r2SCAN+rVV10 gives YBiOSe₂ [P4/nmm] a formation energy per atom of -1.90 eV/atom.

r2SCAN meta-GGA predicts that Ti3Au4Sn4 [I-42m] has a formation energy per atom of -0.35 eV/atom.

When CdO (Fm-3m) is measured, the formation enthalpy is -258.4 kJ/mol (298 K, Kubaschewski thermochemical tables). r2SCAN meta-GGA gives cadmium oxide [P4₂/mnm] a formation energy per atom of -1.15 eV/atom.

r2SCAN+U predicts that CuHg(SeO3)2 [P21/c] has a formation energy per atom of -0.84 eV/atom.